Formula & Space group & experiment & Theory & Energy of formation [eV per atom] \\
\hline
PtNa & No. 187 & - & PBE & -0.18 \\
YOF & P-43m & YOF (R-3m): formation enthalpy -1235 kJ/mol (powder, 298 K, oxide melt drop solution calorimetry) & r2SCAN & -4.18 \\
GaZnAuPd & No. 129 & - & r2SCAN & -0.34 \\
Cs2Mg2(SO4)3 & P213 & - & r2SCAN & -2.11 \\
RhTcNb$_{2}$As$_{2}$ & No. 115 & - & r2SCAN & -0.56 \\
SnLi$_{2}$Cl$_{6}$ & No. 162 & - & r2SCAN+rVV10 & -1.65 \\
PtScCa & No. 139 & - & r2SCAN & -0.88 \\
defect chalcopyrite zinc selenogallate & No. 82 & - & r2SCAN+rVV10 & -0.76 \\
AlGaIn2O6 & P-6m2, #187 & - & r2SCAN+rVV10 & -2.32 \\
CdAg$_{2}$GeS$_{4}$ & No. 31 & - & r2SCAN & -0.45 \\
MgLiH$_{3}$ & No. 148 & - & r2SCAN & -0.33 \\
Al$_{2}$CaBa$_{2}$Si$_{2}$ & No. 71 & - & PBE & -0.37 \\
Pb$_{3}$Pd$_{5}$K & No. 123 & - & r2SCAN & -0.23 \\
RbAcMo2O8 & I-4 & - & r2SCAN & -2.65 \\
2H-plumbous iodide & No. 164 & formation enthalpy -41.9 kcal/mol, or -0.606 eV/atom (298 K) & r2SCAN+rVV10 & -0.73 \\
TiYKO$_{4}$ & No. 62 & - & r2SCAN & -3.23 \\
thallium indium selenide & No. 140 & - & HSE06+D3 & -0.62 \\
hafnium(II) chloride & No. 166 & - & HSE06+D3 & -1.79 \\
Na$_{3}$Al$_{3}$P$_{4}$O$_{16}$ & No. 15 & - & r2SCAN & -2.75 \\
Hf$_{2}$Br$_{6}$Cl & No. 12 & - & vdW-DF-cx & -1.42 \\
Al$_{6}$NdLa & No. 187 & - & r2SCAN & -0.48 \\
Be$_{15}$MgS$_{16}$ & No. 217 & - & r2SCAN & -1.24 \\
Al$_{5}$Ga$_{2}$Zn$_{2}$V$_{3}$ & No. 139 & - & r2SCAN & -0.24 \\
CoNiBa$_{2}$O$_{6}$ & No. 12 & - & r2SCAN+U & -1.92 \\